Compound, Space group, System, Theory, Remark, Result, experimental value
Ca2V2O6F, P1, -, PBE+U, -, lattice constant a 7.037 Å; lattice parameter b 7.164 Å; cell length c 7.166 Å, -
AlAsSSe3, P1, +0.8% uniaxial strain along [010], DFT-HSE06, -, lattice constant a 5.924 Å; lattice parameter b 6.067 Å; cell length c 6.220 Å; density 3.701 g/cc; average distance from each atom to its closest neighbor 2.273 Å; shortest As–neighbor distance in the first coordination shell 2.190 Å, -
HfTiGe, P-62m, +2% uniaxial strain along [11-20], DFT-r2SCAN, -, lattice constant a 7.070 Å; cell length c 3.656 Å; density 9.310 g/cc; average distance from each atom to its closest neighbor 2.676 Å; shortest Ti–neighbor distance in the first coordination shell 2.553 Å; first-shell Ti bond distance (max.) 2.729 Å, -
Ni2Co7, Immm, -1% biaxial strain in the (100) plane, DFT-PBEsol, -, lattice constant a 2.462 Å; lattice parameter b 3.437 Å; cell length c 21.84 Å; density 9.523 g/cc; average distance from each atom to its closest neighbor 2.419 Å; shortest Co–neighbor distance in the first coordination shell 2.415 Å, -
Mg₆Rh₂Pt, P-3m1, -, DFT-r2SCAN, -, lattice constant a 4.506 Å; cell length c 8.493 Å; density 6.079 g/cc; average distance from each atom to its closest neighbor 2.656 Å, -
Pb₂HfO₄, I4/mmm, 12 GPa, DFT-HSE06, -, lattice constant a 4.002 Å; cell length c 12.51 Å; density 10.89 g/cc; average distance from each atom to its closest neighbor 2.104 Å; ⟨d⟩ from the Hf site to its 6 NNs 2.025 Å, -
Ca₂Pt₂In, C2/c, +1% biaxial strain parallel to (100), DFT-r2SCAN, -, lattice constant a 10.02 Å; lattice parameter b 5.742 Å; cell length c 8.227 Å; density 8.500 g/cc; average distance from each atom to its closest neighbor 2.815 Å; shortest Ca–neighbor distance in the first coordination shell 3.051 Å, "Ca2Pt2In (C2/c): a = 10.043, b = 5.689, c = 8.131 Å (X-ray powder and single-crystal diffraction, on the paper's own axes)"
SnHgS₂, R-3m, 1.5 GPa, DFT-r2SCAN, -, lattice constant a 4.004 Å; cell length c 19.11 Å; density 7.202 g/cc; average distance from each atom to its closest neighbor 2.806 Å; ⟨d⟩ from the Hg site to its 6 NNs 2.808 Å, -
Zr₈MnNi, C2/m, -, DFT-r2SCAN, -, lattice constant a 11.34 Å; lattice parameter b 3.267 Å; cell length c 11.03 Å; density 6.857 g/cc; average distance from each atom to its closest neighbor 2.758 Å; conventional unit cell angle β 92.16 deg, -
LaNd₂SnO, P4/mmm, -, DFT-PBEsol, -, lattice constant a 4.867 Å; cell length c 4.991 Å; density 7.896 g/cc; average distance from each atom to its closest neighbor 2.647 Å; shortest O–neighbor distance in the first coordination shell 2.433 Å; first-shell O bond distance (max.) 2.496 Å, -
NbS3-I, P-1, -, r²SCAN+D3(BJ), -, lattice constant a 4.979 Å; lattice parameter b 6.742 Å; cell length c 9.133 Å; density 4.128 g/cc; average distance from each atom to its closest neighbor 2.244 Å, "a = 4.963, b = 6.73, c = 9.144 Å (single crystal, single-crystal X-ray diffraction, on the paper's own axes), density = 4.143 g/cm³ (distorted ZrSe3 type)"
Ba₂ScBiO₂Te₃, Cm, -, DFT-r2SCAN, -, lattice constant a 14.45 Å; lattice parameter b 4.315 Å; cell length c 9.889 Å; density 5.996 g/cc; average distance from each atom to its closest neighbor 2.478 Å; conventional unit cell angle β 122.1 deg, -
MoCo₃Si₄, R3, +1% biaxial strain parallel to (0001), DFT-r2SCAN, -, lattice constant a 6.440 Å; cell length c 7.949 Å; density 6.720 g/cc; average distance from each atom to its closest neighbor 2.310 Å; shortest Co–neighbor distance in the first coordination shell 2.293 Å; first-shell Co bond distance (max.) 2.840 Å, -
Lu3ScSb4, Pm-3m, +1.5% uniaxial strain along [111], DFT-r2SCAN, -, lattice constant a 6.039 Å; density 7.969 g/cc; average distance from each atom to its closest neighbor 3.020 Å; shortest Sc–neighbor distance in the first coordination shell 3.020 Å; first-shell Sc bond distance (max.) 3.020 Å; mean transverse normal strain -0.568 %, -
NiCu₆, R-3, -, DFT-r2SCAN, -, lattice constant a 6.655 Å; cell length c 6.161 Å; density 9.275 g/cc; average distance from each atom to its closest neighbor 2.497 Å, -
KNa2YCl6, R3, -3% biaxial strain in the (0001) plane, DFT-HSE06, -, lattice constant a 6.939 Å; cell length c 20.09 Å; density 2.299 g/cc; average distance from each atom to its closest neighbor 2.703 Å; shortest Y–neighbor distance in the first coordination shell 2.639 Å; first-shell Y bond distance (max.) 2.642 Å, -
Ba₂SrSn₂O₇, I4/mmm, 15 GPa, DFT-r2SCAN, -, lattice constant a 3.994 Å; cell length c 20.77 Å; density 7.132 g/cc; average distance from each atom to its closest neighbor 2.151 Å; shortest O–neighbor distance in the first coordination shell 1.991 Å; first-shell O bond distance (max.) 2.040 Å, -
β-KrF₂, P4₂/mnm, 2 GPa, HSE06+D3, -, lattice constant a 4.465 Å; cell length c 5.585 Å; density 3.633 g/cc; average distance from each atom to its closest neighbor 1.871 Å; shortest Kr–neighbor distance in the first coordination shell 1.871 Å; first-shell Kr bond distance (max.) 1.871 Å, "KrF2 (P42/mnm) at ambient pressure: a = 4.585, c = 5.827 Å (193 K); KrF2 (solid) at ambient pressure: density = 3.24 g/cm³ (tetragonal, calculated from lattice constants, X-ray)"
Ti₂CrIr₂CuGa₂, P-4m2, -, DFT-PBEsol, -, lattice constant a 4.250 Å; cell length c 6.035 Å; density 11.20 g/cc; average distance from each atom to its closest neighbor 2.595 Å; shortest Cu–neighbor distance in the first coordination shell 2.603 Å; first-shell Cu bond distance (max.) 2.624 Å, -
Ba₂LaNbO₆, C2/m, uniaxially strained by +1.5% along [010], DFT-HSE06, -, lattice constant a 10.47 Å; lattice parameter b 6.166 Å; cell length c 6.104 Å; density 6.207 g/cc; average distance from each atom to its closest neighbor 2.170 Å; shortest Nb–neighbor distance in the first coordination shell 1.991 Å, -
C₈H₁₄O₄, P1, 1.5 GPa, rVV10, -, lattice constant a 5.489 Å; lattice parameter b 5.841 Å; cell length c 6.414 Å; density 1.492 g/cc; average distance from each atom to its closest neighbor 1.104 Å; shortest C–neighbor distance in the first coordination shell 1.095 Å, -
CTe₂, Pnma, -, HSE06+D3, doubtful: two programs disagree under rVV10, lattice constant a 9.365 Å, -
C₈H₆BrN₃O₂, P-1, -1.2% biaxial strain parallel to (001), r²SCAN+D3(BJ), -, lattice constant a 4.637 Å; lattice parameter b 9.395 Å; cell length c 9.800 Å; density 2.020 g/cc; average distance from each atom to its closest neighbor 1.216 Å; shortest Br–neighbor distance in the first coordination shell 1.895 Å, -
Cu₃N, Pm-3m, -, DFT-r2SCAN, -, lattice constant a 3.787 Å; density 6.258 g/cc; average distance from each atom to its closest neighbor 1.893 Å; shortest Cu–neighbor distance in the first coordination shell 1.893 Å; first-shell Cu bond distance (max.) 1.893 Å, "a = 3.813 Å (anti-ReO3 type), density = 5.84 g/cm³ (298 K)"
SrCaSb, I4/mmm, -, DFT-r2SCAN, -, lattice constant a 4.898 Å; cell length c 17.37 Å; density 3.977 g/cc; average distance from each atom to its closest neighbor 3.356 Å, -
TiPdGe, P-62m, uniaxially strained by +1% along [1-100], DFT-r2SCAN, -, lattice constant a 6.641 Å; cell length c 3.695 Å; density 8.056 g/cc; average distance from each atom to its closest neighbor 2.562 Å; shortest Ge–neighbor distance in the first coordination shell 2.479 Å; first-shell Ge bond distance (max.) 2.730 Å, "unstrained TiPdGe (P-62m): a = 6.603, c = 3.7 Å (293 K, diffraction)"
GdMnRuGe₂, I-4m2, +2% biaxial strain parallel to (001), DFT-PBEsol, -, lattice constant a 4.087 Å; cell length c 10.39 Å; density 8.774 g/cc; average distance from each atom to its closest neighbor 2.583 Å; shortest Gd–neighbor distance in the first coordination shell 3.155 Å; first-shell Gd bond distance (max.) 3.305 Å, -
In₃Ag₂Co₂Sb₃, P3m1, -, DFT-r2SCAN, -, lattice constant a 4.200 Å; cell length c 13.93 Å; density 8.141 g/cc; average distance from each atom to its closest neighbor 2.670 Å; shortest In–neighbor distance in the first coordination shell 2.643 Å; first-shell In bond distance (max.) 3.125 Å, -
Mg₂La₃YO₈, Amm2, -, DFT-PBEsol, -, lattice constant a 5.444 Å; lattice parameter b 5.442 Å; cell length c 12.24 Å; density 6.250 g/cc; average distance from each atom to its closest neighbor 2.087 Å, -
Ti5WMn4, P4/mmm, at 8 GPa, DFT-r2SCAN, -, lattice constant a 2.937 Å; cell length c 15.17 Å; density 8.162 g/cc; average distance from each atom to its closest neighbor 2.536 Å; shortest Ti–neighbor distance in the first coordination shell 2.487 Å; first-shell Ti bond distance (max.) 2.937 Å, -
Pd₂TeSeO₆, Cm, uniaxially strained by -1% along [010], rVV10, -, lattice constant a 8.207 Å; lattice parameter b 7.044 Å; cell length c 6.468 Å; density 5.697 g/cc; average distance from each atom to its closest neighbor 1.884 Å; shortest Se–neighbor distance in the first coordination shell 1.740 Å, -
Ni₃AgCuGa₃, Pmm2, 4 GPa, DFT-r2SCAN, -, lattice constant a 2.708 Å; lattice parameter b 7.299 Å; cell length c 5.122 Å; density 9.131 g/cc; average distance from each atom to its closest neighbor 2.441 Å; shortest Cu–neighbor distance in the first coordination shell 2.504 Å, -